DFT results

Crystal	Symmetry	Case	Theory	Remark	Result	measured
Hf2ZrS4Se2	P1	Sb_Zr center, sublattice concentration 1/4	DFT (LDA)	-	calculated widest gap near the Fermi level 0.661 eV; calculated gap between filled and empty levels 0.000 eV	-
ordered Cu3Ag2Zn0.5Cd0.5	Amm2	-	DFT (r2SCAN)	-	density of states within about 0.4 eV of the Fermi level 0.273 states/eV per atom	-
Hf5ZrC6	P-3m1	V_Hf^0 center (site 1 of 3), pure-element reservoirs, 36-atom supercell	rMS-RPBEl	doubtful: it includes the strain energy of another functional's geometry	formation energy 9.66 eV	-
FePd6Zn5(100) slab	C2/m	6.5 Å thick	DFT (r2SCAN)	-	mean distance to the nearest neighbour 2.595 Å; distance between the film's outermost nuclei 4.493 Å; shortest distance between two atoms 2.548 Å	-
YPO4	P6222	-	hybrid DFT (HSE06)	-	calculated band gap 6.30 eV	YPO4 (I41/amd): optical gap = 8.55 eV (powder, 7 K, exciton peak in VUV luminescence excitation spectrum)
CsRbAg2ZrTe4	P2	-	SCAN0	-	calculated widest gap near the Fermi level 3.059 eV; calculated gap between filled and empty levels 3.059 eV	-
AuCuSn2	P3m1	-	optB88-vdW	-	density of states within about 0.4 eV of the Fermi level 0.347 states/eV per atom	-
Nb3Ru5B2	P4/mbm	neutral Nb-on-Ru antisite (4-fold site), 40-atom cell, from the pure elements	BEEF-vdW	doubtful: it includes the strain energy of another functional's geometry	formation energy 1.87 eV	-
BaAg2VSe2S2	C2	-	DFT (r2SCAN)	-	density of states within about 0.4 eV of the Fermi level 0.268 states/eV per atom; spin polarisation near the Fermi level 87.29 %; largest spin moment on one atom 1.179 μB	-
Y2NiIn	P4/mmm	-	MACE-MPA-0 (machine-learned potential)	-	elastic constant C44 35.26 GPa; Poisson's ratio (Hill average) 0.293; longitudinal speed of sound in a polycrystal 4.072 km/s; transverse speed of sound in a polycrystal 2.202 km/s; elastic Debye temperature 257.0 K	-
RbFeS2	C2/m	Br_S center (2-fold site), sublattice concentration 1/20	DFT (r2SCAN)	doubtful: the cell isn't fully relaxed	net spin moment of the cell 1 μB; largest spin moment on one atom 3.413 μB	-
WRu5(10-10) slab	P-62m	4.1 Å thick	PBEsol+DMFT	-	largest lasting moment of a d shell in the paramagnet 0.213 μB; largest instantaneous moment of a d shell 1.608 μB; mass enhancement of the quasiparticles 1.230	-
V5MoFe2	I4/mmm	-	MACE-MPA-0 (machine-learned potential)	-	shear modulus (Hill average) 80.61 GPa; Young's modulus (Hill average) 215.7 GPa; elastic constant C11 332.6 GPa; elastic constant C12 156.8 GPa; elastic constant C13 165.7 GPa; elastic constant C33 360.6 GPa	-
CoCu2Al2	I4/mmm	-	DFT-PBEsol	-	net magnetic moment 0.29 μB/atom	-
YbBO3	R-3c	Ga_B center, sublattice concentration 1/8	DSH	4f levels left out	calculated widest gap near the Fermi level 8.268 eV; calculated gap between filled and empty levels 8.268 eV	-
BeZn4Te5	R3m	Bi_Zn center (site 3 of 4), sublattice concentration 1/16	DFT (r2SCAN)	-	lattice constant a 4.301 Å; lattice constant c 52.87 Å; mean distance from the doped site to its 4 nearest neighbours 3.035 Å; change in volume per atom 3.022 %	-
BeHgZnTe3	Imm2	-	DFT-PBEsol	-	mean electron effective mass 0.08 m_e	-
ordered MoSSe0.5Te0.5	C2/m	-	MACE-MPA-0+D3(BJ) (machine-learned potential)	-	lowest optical phonon at the zone centre (negative if imaginary) 18.38 cm⁻¹	-
ordered Mg0.2Zn0.8O	I4/mmm	-	DFT-PBEsol	doubtful: it relaxed to a cell whose proportions differ from the given one's by over 8%	volume 9.7 Å³/atom	-
Au7CuAl2	I4/mmm	neutral Al vacancy, 30-atom cell	DFT-PBEsol	-	density of states within about 0.4 eV of the Fermi level 0.332 states/eV per atom	-
Cs3Ag2I	C2/c	-	DFT-PBEsol	doubtful	mean electron effective mass 0.74 m_e	-
Ca2BN2F	Pnma	Si_B center, sublattice concentration 1/8	DFT (r2SCAN)	-	substitution energy 3.14 eV	-
Hf4ZrS8Te2	C2/m	sheet, 1 layer	BEEF-vdW	-	electron affinity 5.21 eV	-
Nb3MoCN2	Immm	-	DFT (r2SCAN)	-	calculated band gap 0.00 eV	-
ordered Hf0.25Zr1.75N	P3m1	-	r2SCAN+SOC	doubtful: it includes the strain energy of another functional's geometry	formation energy -1.35 eV/atom	-
CoPt4(10-11) slab	R-3m	9.4 Å thick	DFT (r2SCAN)	-	net magnetic moment 0.72 μB/atom	-
Au2Cu3InSn6(10-10) slab	P-3m1	7.4 Å thick	hybrid DFT (HSE06)	-	calculated band gap 0.00 eV	-
Nb4Te5S	Cm	-	MACE-MPA-0 (machine-learned potential)	doubtful: the cell and its end members may not have kept one structure	energy of mixing from Nb2Te3 and Nb2S3 in the C2/m structure 19.3 meV/atom	-
TiVO3	R-3	Zr_Ti center, sublattice concentration 1/8	hybrid DFT (HSE06)	-	calculated widest gap near the Fermi level 1.772 eV; calculated gap between filled and empty levels 1.772 eV; net spin moment of the cell 0.000 μB; largest spin moment on one atom 2.257 μB	-
Co6NiCu5	Pm	Fe substituting for Co (site 3 of 6), 1 in 12	DFT (r2SCAN)	-	lattice constant a 4.376 Å; lattice constant b 4.084 Å; lattice constant c 7.507 Å; mean distance from the doped site to its 12 nearest neighbours 2.513 Å; change in volume per atom 0.544 %	-
TiSi2C3	Imm2	-	DFT (r2SCAN)	-	lattice constant a 3.140 Å; lattice constant b 9.579 Å; lattice constant c 4.488 Å	-
LaNi2SbN	Cmcm	-	MACE-MPA-0 (machine-learned potential)	-	bulk modulus 94 GPa	-